Computed values

monoclinic VTiO4 in P2_1/c was studied in r2SCAN+U, where its valence-band separation E_v1 − E_v2 within the VBM spin channel equals 0.00 eV.
Within r2SCAN meta-GGA, SrMgCu4 in F-43m (remark: metallic, and in good metals electrons carry most of the heat) is found to have a B/G of 3.49, a v_l of 4.09 km/s, a transverse sound velocity of 1.86 km/s, an average elastic wave velocity v_m of 2.10 km/s, a Θ_D of 245 K and a minimum phonon thermal conductivity of 0.67 W/(m·K).
Within r2SCAN meta-GGA, tetragonal ZnAu2Pd in I4/mmm is found to have a plasma frequency ω_p of 7.11 eV, a root-mean-square Fermi velocity of 10.9 ×10⁵ m/s, a ρλ of 10.9 ×10⁻¹⁶ Ω m², a smallest principal plasma frequency of 6.59 eV, a largest principal plasma frequency of 8.05 eV and a best-axis ρλ of 8.51 ×10⁻¹⁶ Ω m².
triclinic C5H6F6O2 in P1 was studied in r2SCAN+rVV10, where its atomic volume equals 9.0 A^3/atom. Experiment gives C5H6F6O2 (P1) a volume of 9.79 Å³/atom (173 K, diffraction).